DFT results

formula & space group & system & theory & remark & result & experiment \\
\hline
LiHg$_{2}$Al$_{2}$ & P4/nmm & - & PET-OMAD-S (machine-learned potential) & without LO-TO splitting & highest zone-center phonon 338 cm⁻¹ & - \\
C15 HfV$_{2}$ & Fd$\bar{3}$m & - & r2SCAN & - & lattice constant a 7.291 Å; density 9.611 g/cm³; mean distance to the nearest neighbour 2.726 Å & a = 7.382 Å (polycrystal, 295 K, powder X-ray diffraction), density 9.3 g/cm³ (Laves C15) \\
KLaHf$_{2}$O$_{6}$ & P4/mmm & - & PBE & - & shear modulus (Hill average) 91.92 GPa; Young's modulus (Hill average) 232.7 GPa; elastic constant C11 318.8 GPa; elastic constant C12 67.48 GPa; elastic constant C13 92.44 GPa & - \\
thortveitite-type manganese(II) pyrovanadate & - & +1% biaxial strain in the (100) plane & PBE+U & - & magnetic moment 0.91 μB per atom & - \\